Computed values

Formula  Space group  System  Theory  Cell volume per atom [Å³ per atom]  experiment
ordered SnS0.75Se1.25  Cm  -4.5% biaxial strain in the (010) plane  PET-OMAD-S+D3(BJ) (machine-learned potential)  21  -
B2 MgAg  Pm-3m  at 2 GPa  GGA-PBEsol  17  MgAg (Pm-3m) at ambient pressure: volume 16.85 Å³/atom (diffraction)
WMoC2O2  Cm  -1% uniaxial strain along [010]  PBE+D3(BJ)  11  -
Mo6PbS4Se4  P-1  -0.5% biaxial strain in the (001) plane  GFN1-xTB (tight binding)  21  -
Al2AsInP2  P3m1  -  GFN1-xTB (tight binding)  23  -
YCuZn  Imm2  -  GGA-PBE  19  -
O6Pb2SnTi  Pmm2  -1% biaxial strain in the (100) plane  MACE-MPA-0 (machine-learned potential)  14  -
AsGa  -  -  LDA  22  volume 22.59 Å³/atom (diffraction)
MgHgSe2  R3m  -  GGA-PBE  29  -
Mn2CoPt  P4/mmm  -  r²SCAN  13  -
NbO4Ti  P-4m2  at 5 GPa  GGA-PBE  10  -
AgMgO4P  Cmcm  -  MACE-MPA-0+D3(BJ) (machine-learned potential)  11  -
CuAu-I Ga0.5Al0.5As  -  -  GFN1-xTB (tight binding)  23  -
ScAsO4  I-4  -  SevenNet-l3i5+D3(BJ) (machine-learned potential)  22  -
Hf2Zr3O10  C2/m  -  SevenNet-0 (machine-learned potential)  11  -
RuCo2Si6  Immm  -  GGA-PBEsol  13  -